Calculated properties

## As4Ni4Y3 in Immm, orthorhombic
DFT-r2SCAN results
incompressibility: 122 GPa

## LiO2Sc in I41/amd, tetragonal
DFT-r2SCAN results
incompressibility: 131 GPa

## Ba2Cu2O10PtSrY2 in C2/m, monoclinic
DFT-r2SCAN results
incompressibility: 115 GPa

## BaDy2NiO5 in Pnma, orthorhombic
r2SCAN+U results
incompressibility: 144 GPa

## trigonal GeSb4Te7
r2SCAN+D4 results
incompressibility: 31 GPa

## Mg2S2SeZn in Cmc21, orthorhombic
DFT-r2SCAN results
incompressibility: 61 GPa

## Hf2NiP in P21/m, monoclinic
DFT-r2SCAN results
incompressibility: 176 GPa

## PRhS in P213, cubic
r2SCAN+rVV10 results
incompressibility: 179 GPa

## KLiTe in P4/nmm, tetragonal
DFT-r2SCAN results
incompressibility: 21 GPa

## N3SrW in C2/m, monoclinic
DFT-r2SCAN results
incompressibility: 103 GPa

## filled skutterudite LaP12Ru4
DFT-r2SCAN results
incompressibility: 173 GPa
lab value: bulk modulus = 170 GPa (synchrotron powder XRD in diamond anvil cell to 10 GPa)

## MoN2Zn in P63mc, hexagonal
DFT-r2SCAN results
incompressibility: 256 GPa

## VP4 in C2/c
DFT-r2SCAN results
incompressibility: 83 GPa

## CuAl2-type BMn2
DFT-r2SCAN results
incompressibility: 219 GPa

## ZnCrO(AsO4) in C2/c
r2SCAN+U results
incompressibility: 143 GPa

## cubic antiperovskite Ca3NP
r2SCAN+rVV10 results
incompressibility: 70 GPa